Simulation summary

AgGaAsCl (space group I212121); DFT (PBE) (remark: doubtful); unit cell dimension c: 10.72 angstrom
Ba1 O6 Pb1 Sn2 (space group P4/mmm, tetragonal), -1% uniaxial strain along [100]; DFT (PBEsol); unit cell dimension c: 8.223 angstrom; mass density: 8.177 g/cm³; avg. NN distance r<sub>NN</sub>: 2.212 angstrom; shortest Sn nearest-neighbour distance: 2.033 angstrom; distance from Sn to its farthest first-shell neighbor: 2.078 angstrom; average lateral strain: 0.253 %
Cd2SSe (space group P-4m2), -2% uniaxial strain along [100]; DFT (PBE); unit cell dimension c: 6.153 angstrom; mass density: 5.030 g/cm³; avg. NN distance r<sub>NN</sub>: 2.600 angstrom; shortest Cd nearest-neighbour distance: 2.576 angstrom; distance from Cd to its farthest first-shell neighbor: 2.667 angstrom; average lateral strain: 0.682 %
Al2 Co1 Ru1 (space group I4/mmm, tetragonal), +1% uniaxial strain along [100]; DFT (PBEsol); unit cell dimension c: 11.64 angstrom; mass density: 7.190 g/cm³; avg. NN distance r<sub>NN</sub>: 2.510 angstrom; shortest Co nearest-neighbour distance: 2.509 angstrom; distance from Co to its farthest first-shell neighbor: 2.539 angstrom; average lateral strain: -0.240 %
Ba2 Nb1 O6 Zr1 (space group P4/mmm, tetragonal), -2% uniaxial strain along [100]; DFT (PBE); unit cell dimension c: 8.401 angstrom; mass density: 6.397 g/cm³; avg. NN distance r<sub>NN</sub>: 2.231 angstrom; shortest O nearest-neighbour distance: 2.045 angstrom; distance from O to its farthest first-shell neighbor: 2.149 angstrom; average lateral strain: 0.470 %
tetragonal SiS<sub>2</sub>, -3% uniaxial strain along [100]; DFT (PBEsol); unit cell dimension c: 8.822 angstrom; mass density: 2.398 g/cm³; avg. NN distance r<sub>NN</sub>: 2.139 angstrom; shortest Si nearest-neighbour distance: 2.138 angstrom; distance from Si to its farthest first-shell neighbor: 2.141 angstrom; average lateral strain: 0.559 %; vs measured: unstrained SiS2 (I-42d): a = 5.42, c = 8.718 Å (diffraction); unstrained SiS2 (orthorhombic, Ibam): density 2.04 g/cm³
Cl2 Mn1 (space group P4<sub>2</sub>/nmc, tetragonal); PBE+D3(BJ) (remark: not the ground state; doubtful); unit cell dimension c: 10.19 angstrom
Co3 Fe1 Ni3 Ru1 (space group P-4m2, tetragonal), +1% uniaxial strain along [100]; DFT (PBE); unit cell dimension c: 7.026 angstrom; mass density: 9.236 g/cm³; avg. NN distance r<sub>NN</sub>: 2.496 angstrom; shortest Ru nearest-neighbour distance: 2.526 angstrom; distance from Ru to its farthest first-shell neighbor: 2.559 angstrom; average lateral strain: -0.354 %
O9 Pb3 Ru2 Sn1 (space group P4/mmm, tetragonal), -2% biaxial strain in the (100) plane; DFT (PBEsol); unit cell dimension c: 11.72 angstrom; mass density: 9.731 g/cm³; avg. NN distance r<sub>NN</sub>: 2.107 angstrom; shortest Sn nearest-neighbour distance: 1.951 angstrom; distance from Sn to its farthest first-shell neighbor: 2.032 angstrom; relative change in the (100) interplanar spacing: 1.765 %
Cu1 O2 Ti1 (space group R-3m, rhombohedral), +4.5% biaxial strain in the (0001) plane; DFT (PBEsol); unit cell dimension c: 17.38 angstrom; mass density: 5.120 g/cm³; avg. NN distance r<sub>NN</sub>: 1.894 angstrom; shortest O nearest-neighbour distance: 1.842 angstrom; distance from O to its farthest first-shell neighbor: 2.050 angstrom; relative change in the (0001) interplanar spacing: -2.813 %
Nb1 O6 Sr2 Ti1 (space group P4/mmm, tetragonal), -0.8% biaxial strain in the (100) plane; DFT (PBE); unit cell dimension c: 7.937 angstrom; mass density: 5.392 g/cm³; avg. NN distance r<sub>NN</sub>: 2.134 angstrom; shortest Ti nearest-neighbour distance: 1.971 angstrom; distance from Ti to its farthest first-shell neighbor: 2.012 angstrom; relative change in the (100) interplanar spacing: 0.448 %
C1 Ge1 Sn2 (space group R3m, rhombohedral), -0.5% biaxial strain in the (10-10) plane; DFT (PBE); unit cell dimension c: 20.03 angstrom; mass density: 5.870 g/cm³; avg. NN distance r<sub>NN</sub>: 2.346 angstrom; shortest Ge nearest-neighbour distance: 2.573 angstrom; distance from Ge to its farthest first-shell neighbor: 2.675 angstrom; relative change in the (10-10) interplanar spacing: 0.399 %
gamma-InSe, +1% uniaxial strain along [11-20]; PBE+D3(BJ); unit cell dimension c: 24.84 angstrom; mass density: 5.465 g/cm³; avg. NN distance r<sub>NN</sub>: 2.662 angstrom; shortest In nearest-neighbour distance: 2.661 angstrom; distance from In to its farthest first-shell neighbor: 2.794 angstrom; average lateral strain: -0.288 %; vs measured: unstrained InSe (rhombohedral, R3m): density 5.59 g/cm³; unstrained InSe (γ-3R, R3m): a = 4, c = 24.946 Å (single crystal)
Cu2ZnGeSe4 (space group I-4), -2% uniaxial strain along [110]; DFT (PBEsol); unit cell dimension c: 11.21 angstrom; mass density: 5.655 g/cm³; avg. NN distance r<sub>NN</sub>: 2.385 angstrom; shortest Zn nearest-neighbour distance: 2.430 angstrom; distance from Zn to its farthest first-shell neighbor: 2.436 angstrom; average lateral strain: 0.620 %; vs measured: unstrained Cu2ZnGeSe4 (tetragonal): density 5.54 g/cm³ (calculated from lattice parameters); unstrained Cu2ZnGeSe4 (I-4): a = 5.607, c = 11.04 Å (powder XRD)
C5 Ge1 Sn6 (space group P3m1, trigonal); r2SCAN+rVV10 (remark: doubtful); unit cell dimension c: 18.39 angstrom
Al1 In1 O6 Zn3 (space group R3m, rhombohedral), -0.75% uniaxial strain along [11-20]; DFT (PBE); unit cell dimension c: 41.97 angstrom; mass density: 5.503 g/cm³; avg. NN distance r<sub>NN</sub>: 1.977 angstrom; shortest In nearest-neighbour distance: 2.200 angstrom; distance from In to its farthest first-shell neighbor: 2.210 angstrom; average lateral strain: 0.247 %
Li1 Na1 O6 Ta2 (space group R3, rhombohedral); DFT (PBEsol) (remark: doubtful); unit cell dimension c: 13.70 angstrom
La1 Rh3 (space group R-3m, rhombohedral), +1% uniaxial strain along [11-20]; DFT (PBEsol); unit cell dimension c: 26.26 angstrom; mass density: 10.53 g/cm³; avg. NN distance r<sub>NN</sub>: 2.719 angstrom; shortest Rh nearest-neighbour distance: 2.600 angstrom; distance from Rh to its farthest first-shell neighbor: 2.723 angstrom; average lateral strain: -0.395 %; vs measured: unstrained La1 Rh3 (PuNi3 type, high-temperature form, R-3m): a = 5.326, c = 26.46 Å (X-ray diffraction)
19H-SiC (space group P3m1, trigonal), +2% biaxial strain in the (10-10) plane; DFT (PBE); unit cell dimension c: 49.14 angstrom; mass density: 3.053 g/cm³; avg. NN distance r<sub>NN</sub>: 1.904 angstrom; shortest Si nearest-neighbour distance: 1.903 angstrom; distance from Si to its farthest first-shell neighbor: 1.941 angstrom; relative change in the (10-10) interplanar spacing: -0.617 %; vs measured: unstrained SiC (19H, P3m1): a = 3.08, c = 47.85 Å; unstrained SiC (6H, P63mc): density 3.21 g/cm³ (calculated from cell, X-ray)
Al1 Ga1 In2 Sb4 (space group R3m, rhombohedral), -1% uniaxial strain along [11-20]; DFT (PBE); unit cell dimension c: 44.66 angstrom; mass density: 5.100 g/cm³; avg. NN distance r<sub>NN</sub>: 2.737 angstrom; shortest Sb nearest-neighbour distance: 2.692 angstrom; distance from Sb to its farthest first-shell neighbor: 2.870 angstrom
B4 La1 Ru6 Th1 (space group P6/mmm, hexagonal), -1% biaxial strain in the (10-10) plane; DFT (r2SCAN); unit cell dimension c: 6.048 angstrom; mass density: 10.56 g/cm³; avg. NN distance r<sub>NN</sub>: 2.335 angstrom; shortest Ru nearest-neighbour distance: 2.196 angstrom; distance from Ru to its farthest first-shell neighbor: 2.206 angstrom; relative change in the (10-10) interplanar spacing: 0.849 %
ZrO2 (space group P42/nmc), +1.6% uniaxial strain along [100]; DFT (PBEsol); unit cell dimension c: 5.170 angstrom; mass density: 6.112 g/cm³; avg. NN distance r<sub>NN</sub>: 2.076 angstrom; shortest Zr nearest-neighbour distance: 2.068 angstrom; distance from Zr to its farthest first-shell neighbor: 2.092 angstrom; average lateral strain: -0.519 %; vs measured: unstrained ZrO2 (tetragonal, P42/nmc): a = 3.607, c = 5.176 Å (powder, XRD), density 6.1 g/cm³ (theoretical density)
Ca2 O6 Sn1 Zr1 (space group Amm2, orthorhombic); DFT (PBE) (remark: doubtful); unit cell dimension c: 9.800 angstrom
Cd4 Hg4 Se1 Te7 (space group P3m1, trigonal), +2.4% biaxial strain in the (10-10) plane; DFT (PBEsol); unit cell dimension c: 7.656 angstrom; mass density: 6.698 g/cm³; avg. NN distance r<sub>NN</sub>: 2.781 angstrom; shortest Se nearest-neighbour distance: 2.683 angstrom; distance from Se to its farthest first-shell neighbor: 2.716 angstrom; relative change in the (10-10) interplanar spacing: -2.467 %